DFT results

When CaSn3Se2S2 (P4/mmm) is calculated with MACE-MPA-0+D3(BJ) (machine-learned potential), the volume is 25.3 Å³ per atom.

When orthorhombic chromium(III) oxychloride (CrOCl) (Pmmn) is calculated with rev-vdW-DF2, the volume is 15.8 Å³ per atom.

We ran SevenNet-0 (machine-learned potential) on tetragonal ZrSnO4 (I41/amd) and found that its volume is 13.7 Å³ per atom.

We ran r²SCAN on Sc2AsP (P4/mmm) and found that its volume is 19.7 Å³ per atom.

When HgSe (F-43m) is measured, the volume is 28.07 Å³/atom (diffraction). When zinc-blende HgSe (F-43m) is calculated with GGA-PBE, the volume is 30.7 Å³ per atom.

When rhombohedral V6BiSb3 (R3m) is calculated with GGA-PBEsol, the volume is 17.5 Å³ per atom.

Measurements on ZnTe (F-43m) find a volume of 28.22 Å³/atom (diffraction). When rock-salt ZnTe (Fm-3m) is calculated with PET-MAD-S 1.6 (machine-learned potential), the volume is 23.5 Å³ per atom.

We ran PET-MAD-S 1.6 (machine-learned potential) on trigonal Al6AsP2Sb3 (P31m) and found that its volume is 25.3 Å³ per atom.